Compound; Space group; Case; measured; Method; Remark; Result
CaLu2O4; Cmcm; -; CaLu2O4 (CaFe2O4 type, Pnma): density 8.09 g/cm³ (single crystal, X-ray diffraction); PBE0; -; "calculated minimum vertical gap between the valence and conduction bands 5.74 eV; calculated band gap with SOC 5.51 eV; mass density 8.01 g cm⁻³; energy relative to competing phases 56 meV atom⁻¹"
Ir2SnSr2; Immm; -; -; r2SCAN+rVV10; -; "mass density 9.30 g cm⁻³; energy relative to competing phases 66 meV atom⁻¹; cohesive energy 4.98 eV/atom; electronic density of states at the Fermi level N(EF) 0.56 per eV per atom"
Al3Ho4Li; I4/mmm; -; -; r²SCAN; -; mean atomic volume 23.1 Å^3/atom
CaRh6As4; P-6m2; -; -; r²SCAN; -; "width of the energy window where the principal components of Re ε differ in sign 0.00 eV; chroma 2; lightness in CIE L*a*b* colour space 77; a* (CIE 1976 L*a*b*) -2; CIE b* -1; lowest of the three principal plasma energies 2.94 eV"
In2TiZr9; P4/mmm; -; -; r2SCAN with the coupling to phonons; -; γ (r2SCAN, with SOC correction if any) 42.85 mJ/(mol K²)
B3Fe10Ga; Fm-3m; -; -; r²SCAN; -; bulk modulus B 183 GPa
CaO3Sn; R-3; -; CaO3Sn (Pnma): thermal conductivity 0.03 W/(cm K) (ceramic, 337.4 K, sample density 5.08 g/cm3, water absorption 0.57%, longitudinal heat flow), thermal conductivity 0.0333 W/(cm K) (ceramic, 338.6 K, sample density 5.08 g/cm3, water absorption 0.57%, longitudinal heat flow); r²SCAN; -; "lattice thermal conductivity κa at 300 K from r2SCAN BTE calculations 13.82 W/(m·K); b-axis lattice thermal conductivity at 300 K from the Boltzmann transport equation with r2SCAN 13.82 W/(m·K); r2SCAN BTE lattice thermal conductivity along c at 300 K 9.54 W/(m·K); MFP below which phonons contribute 50% of κ_lat at 300 K (r²SCAN, BTE) 74.2 nm; isotropic average of the lattice thermal conductivity tensor at 300 K without isotopic disorder (phonon Boltzmann equation, r2SCAN meta-GGA) 12.58 W/(m·K); four-phonon contribution to the total scattering rate of heat-carrying phonons at 300 K (BTE, r2SCAN) 3.0 %"
Zn3BeS4; I-42m; temperature: 300; -; Boltzmann equation in r2SCAN; -; "avg. lattice thermal conductivity (LTC) at 300 K with the r2SCAN meta-GGA 18.8 W/(m·K); lattice thermal conductivity along the least conductive direction at 300 K (BTE, r2SCAN) 18.46 W/(m·K); κph anisotropy ratio (max/min, 300 K, r2SCAN-BTE) 1.06; average phonon linewidth-to-frequency ratio at 300 K from the Boltzmann transport equation with r2SCAN 0.75 %; r2SCAN BTE coherent share of κ_lat at 300 K 0.55 %"
AlNaP2S6; Fdd2; -; -; r²SCAN; -; mean atomic volume 23.6 Å^3/atom
BNZr4; Imma; -; -; r²SCAN; -; "r2SCAN square-wire resistivity ρ (w = 8 nm, T = 300 K, any SOC correction included) 56.3 μΩ cm; Drude relaxation time at 300 K (r2SCAN, with any spin-orbit correction) 21.9 fs; ρph(77 K) from Ziman's resistivity formula 3.81 μΩ cm; plasma frequency (r2SCAN, with any SOC correction) 2.64 eV; (1/ρ)(dρ/dT) of the phonon-limited resistivity at 300 K in r2SCAN with any SOC correction 0.404 % per K; resistivity anisotropy ρ_max/ρ_min (r2SCAN, with any spin-orbit correction) 1.30"
CoFe4Ge; P4/mmm; (001) slab; -; r²SCAN; -; γ_surf 1.31 J/m²
PPr3S2; Immm; -; -; r²SCAN; 4f moments left out; net spin moment 0.00 μ_B/atom
wurtzite-stannite Cu2GeS4Zn; Pmn21; -; band gap 2.25 eV (wurtz-stannite, direct); HISS; -; "band gap calculated with HISS 2.30 eV; calculated Eg^dir − Eg (HISS) 0.00 eV"
InNa; Fd-3m; -; -; r²SCAN; -; minimum over directions of the phonon-limited resistivity ρ at 300 K (r2SCAN, with SOC correction if any) 27.50 μΩ cm
NaSi2N3; Cmc21; -; volume 10.59 Å³/atom (293 K, diffraction); HSE06; -; mean atomic volume 10.5 Å^3/atom
FeSi-type SiTc; -; -; -; r²SCAN; -; mean atomic volume 13.3 Å^3/atom